Compound	Space group	Case	Method	Remark	top zone-centre optical mode [1/cm]	experiment
La<sub>2</sub>Y<sub>2</sub>Al<sub>2</sub>O<sub>9</sub>	P3m1, no. 156	-	MACE-MPA-0 (machine-learned potential)	without LO-TO splitting	686	-
ordered KCl<sub>0.5</sub>Br<sub>0.5</sub>	R-3m, no. 166	-	DFT-PBE	without LO-TO splitting	144	-
Al5BP6	Cm	-	GFN1-xTB (tight binding)	without LO-TO splitting	478	-
CoSe	P6<sub>3</sub>/mmc, no. 194	-	DFT-PBE	without LO-TO splitting	229	-
ZrHf7Si8	Pmmm	-	PET-MAD-S 1.6 (machine-learned potential)	without LO-TO splitting	342	-
alpha-Sn	-	P = 6 GPa	DFT-r2SCAN	without LO-TO splitting	216	Sn (diamond cubic (alpha-Sn), Fd-3m): highest zone-centre phonon 198 cm⁻¹ (film, 300 K, Raman spectroscopy)
ordered Ge<sub>0.5</sub>Sn<sub>0.5</sub>ZrO<sub>4</sub>	Amm2, no. 38	-	MACE-MPA-0 (machine-learned potential)	without LO-TO splitting	777	-
ordered Zr<sub>0.5</sub>Hf<sub>0.5</sub>O<sub>2</sub>	P-4m2, no. 115	P = 9 GPa	PET-OMAD-S (machine-learned potential)	without LO-TO splitting	681	-
ordered Ta<sub>0.5</sub>Nb<sub>0.5</sub>As	Imm2, no. 44	(001) in-plane biaxial strain of +0.5%	PET-OMat-S (machine-learned potential)	without LO-TO splitting	268	-
ordered Mg<sub>0.5</sub>Zn<sub>0.5</sub>O	P-4m2, no. 115	shear strain of +1.8% between the [100] and [001] directions	DFT (LDA)	without LO-TO splitting	561	-
WSeTe	-	sheet, +2.25% uniaxial strain along a shortest lattice vector	rev-vdW-DF2	without LO-TO splitting	271	-
CsSbP2O8	P-3	-0.8% uniaxial strain along [0001]	DFT-PBEsol	without LO-TO splitting	1223	-
ZrPtSi	F-43m	-	PET-OMat-S+D3(BJ) (machine-learned potential)	without LO-TO splitting	270	-
ZrTa<sub>3</sub>Si<sub>4</sub>	Pm, no. 6	-	PET-OMat-S (machine-learned potential)	without LO-TO splitting	435	-
Zn<sub>3</sub>SSe<sub>2</sub>	I-4m2, no. 119	-3% uniaxial deformation along [001]	MACE-MPA-0 (machine-learned potential)	without LO-TO splitting	275	-
hcp Cu	-	-	PET-MAD-S 1.6 (machine-learned potential)	without LO-TO splitting	256	-
ordered Sc<sub>0.5</sub>Al<sub>0.5</sub>N	R-3m, no. 166	biaxially strained by +2% in the (11-20) plane, cell otherwise fixed	vdW-DF-cx	without LO-TO splitting	648	-
LuGa<sub>3</sub>O<sub>6</sub>	Cm, no. 8	-	MACE-MPA-0 (machine-learned potential)	without LO-TO splitting	745	-
InScN2	P3m1	-	MACE-MPA-0 (machine-learned potential)	without LO-TO splitting	554	-
ordered W<sub>0.5</sub>Mo<sub>0.5</sub>Se<sub>2</sub>	P-6m2, no. 187	-	vdW-DF-C09	without LO-TO splitting	346	-
NiAs-type BaO	P6<sub>3</sub>/mmc, no. 194	biaxially strained by +1% in the (0001) plane, cell otherwise fixed	DFT-PBE	without LO-TO splitting	404	unstrained BaO (Fm-3m): highest zone-centre phonon 146 cm⁻¹ (infrared TO mode)
cubic Mg<sub>2</sub>Sn	-	-	PBE+rVV10L	without LO-TO splitting	211	highest zone-centre phonon 221 cm⁻¹ (antifluorite, ceramic, 300 K, Raman spectroscopy)
AgVS<sub>3</sub>	R3c, no. 161	-	DFT-PBEsol	without LO-TO splitting	419	-
ordered Ga<sub>0.5</sub>Al<sub>0.5</sub>P	P3m1, no. 156	P = 1.5 GPa	SevenNet-l3i5+D3(BJ) (machine-learned potential)	without LO-TO splitting	430	-